HSE06 predicts that neutral antisite potassium on the lead sublattice in hexagonal KPbP in P6₃mc, no. 186 (24 atoms per supercell) (remark: doubtful: a hybrid seldom loses a moment, so this one has probably kept a false state from its start) has a computed widest gap near the Fermi level of 0.729 eV, a computed gap between filled and empty levels of 0.000 eV, a net spin moment of the cell of 0.000 μB and a largest spin moment on one atom of 0.000 μB.
r²SCAN predicts that a neutral Si-on-Ga antisite in CdGa2SiO6 in P-3m1 (40-atom cell) has a computed widest gap near the Fermi level of 1.013 eV and a computed gap between filled and empty levels of 0.000 eV.
PBEsol predicts that Pd substituting for Ge in half-Heusler TiPtGe in F-43m (1 in 8) has a computed widest gap near the Fermi level of 0.284 eV and a computed gap between filled and empty levels of 0.000 eV.
HSE06 predicts that tetragonal RaZnPF in P4/nmm, no. 129 has a computed widest gap near the Fermi level of 1.110 eV and a computed gap between filled and empty levels of 1.110 eV.
r2SCAN+D3(BJ)-ATM gives Ag2ZnSiO4 in Pc a computed widest gap near the Fermi level of 1.061 eV and a computed gap between filled and empty levels of 1.061 eV.
HSE06 predicts that tetragonal Ga₅PAs₂Sb₂ in I-4m2, no. 119 has a computed widest gap near the Fermi level of 0.829 eV and a computed gap between filled and empty levels of 0.829 eV.
HSE06 predicts that gold at the vanadium position in orthorhombic vanadium monoselenide (VSe) in Cmcm, no. 63 (1 in every 16 substituted) (remark: doubtful: the moment doesn't fit the electron count, so bands are partly filled on this k-mesh) has a computed widest gap near the Fermi level of 1.872 eV, a computed gap between filled and empty levels of 0.000 eV, a net spin moment of the cell of 3.25 μB and a largest spin moment on one atom of 2.579 μB.
TASK gives a neutral F interstitial in Ga5AlN6 in Pmm2 (48-atom cell) a computed widest gap near the Fermi level of 3.194 eV and a computed gap between filled and empty levels of 0.000 eV.
LDA gives tetragonal Cs₂SrMgBi₂ in P-4m2, no. 115 a computed widest gap near the Fermi level of 0.431 eV and a computed gap between filled and empty levels of 0.431 eV.
r²SCAN predicts that chlorine at the bromine position (next to 1 Fe) in tetragonal Cs₃FeBr₅ in I4/mcm, no. 140 (1 in every 20 substituted) (remark: doubtful) has a computed widest gap near the Fermi level of 1.609 eV.
PBEsol predicts that the neutral selenium vacancy (6-fold site) in monoclinic lanthanum sesquiselenide (La₂Se₃) in P2₁/m, no. 11 (30 atoms per supercell) (remark: doubtful: a label or description may not fit the structure that was computed) has a computed widest gap near the Fermi level of 0.614 eV. Experiment gives undoped La2Se3 (I-43d) a band gap of 2.3 eV.
GW (G0W0 from HSE06) gives yttrium at the lanthanum position in rhombohedral LiLa₂FeO₆ in R-3, no. 148 (1 in every 8 substituted) (remark: not the ground state) a computed widest gap near the Fermi level of 3.422 eV and a computed gap between filled and empty levels of 3.422 eV.
r²SCAN predicts that a neutral Cd vacancy in Cd2HgZnSe4 in P-4m2 (32-atom cell) has a computed widest gap near the Fermi level of 0.780 eV and a computed gap between filled and empty levels of 0.000 eV.
HSE06+D3(BJ) predicts that gamma-GaSe in R3m has a computed widest gap near the Fermi level of 1.858 eV and a computed gap between filled and empty levels of 1.858 eV. In the lab, it shows a band gap of 2.0 eV.
PBEsol+U predicts that phosphorus at the oxygen position in 2H-ScCuO₂ in P6₃/mmc, no. 194 (1 in every 16 substituted) has a computed widest gap near the Fermi level of 1.840 eV and a computed gap between filled and empty levels of 0.000 eV. In experiments on undoped ScCuO2 (phase not stated), the optical gap is 3.3 eV.
r²SCAN gives bismuth at the tellurium position in orthorhombic K₃NbSe₂Te₂ in Fmm2, no. 42 (1 in every 8 substituted) (remark: doubtful) a computed widest gap near the Fermi level of 0.613 eV.